* HfSnS4 (hafnium tin sulfide) (#164): PBE+D3(BJ) (remark: without LO-TO splitting) top optical phonon 353 cm⁻¹
* EuSi2 (P4132): WC density of states within about 0.4 eV of the Fermi level 1.506 states/eV per atom, spin polarisation near the Fermi level 87.92 %, largest spin moment on one atom 6.725 μB
* AuAgCo2In2 (P-6m2): DFT (PBE) (remark: not the ground state) energy of formation 0.26 eV per atom
* LaCu intermetallic (#62): PET-OMat-S (machine-learned potential) (remark: doubtful: it relaxed to a cell whose proportions differ from the given one's by over 8%) volume 24.8 Å³ per atom
* TiV2NbO8 (Cmmm), +2.4% biaxial strain in the (100) plane: DFT (PBEsol) density of states within about 0.4 eV of the Fermi level 0.465 states/eV per atom, spin polarisation near the Fermi level 92.76 %, largest spin moment on one atom 1.078 μB, energy relative to the unstrained cell 19.44 meV/atom, mean in-plane stress, positive in tension 11.90 GPa
* C4Si3W (#156), biaxially strained by +0.75% in the (0001) plane: r2SCAN meta-GGA volume 11.1 Å³ per atom
* TaTi4C5 (tantalum titanium carbide) (#166), ε_[0001] = +1.5%, uniaxial: r2SCAN meta-GGA mean transverse strain -0.283 %
* CsAgO (cesium silver oxide) (#139): r2SCAN meta-GGA density 5.220 g/cm³, mean distance to the nearest neighbour 2.365 Å, lattice constant a 10.26 Å, lattice constant c 6.203 Å, mean distance from the Cs site to its 4 nearest neighbours 3.050 Å [experiment: a = 10.243, c = 6.168 Å (diffraction); CsAgO (KAgO type, I-4): density = 5.1 g/cm³ (directly measured density)]
* TiV2NbS8 (titanium vanadium niobium sulfide) (#35): DFT (PBEsol) density of states within about 0.4 eV of the Fermi level 0.626 states/eV per atom
* L12 AuCu3 (Pm-3m), at 4 GPa: PW91 density of states within about 0.2 eV of the Fermi level 0.264 states/eV per atom
* 4H-CSi, biaxially strained by +1.5% in the (0001) plane: DFT (PBE) theoretical smallest direct gap 3.339 eV [experiment: unstrained CSi (cubic, F-43m): smallest direct gap = 6.0 eV (300 K)]
* TaNb2P3 (tantalum niobium phosphide) (#8): DFT (PBE) volume 16.0 Å³ per atom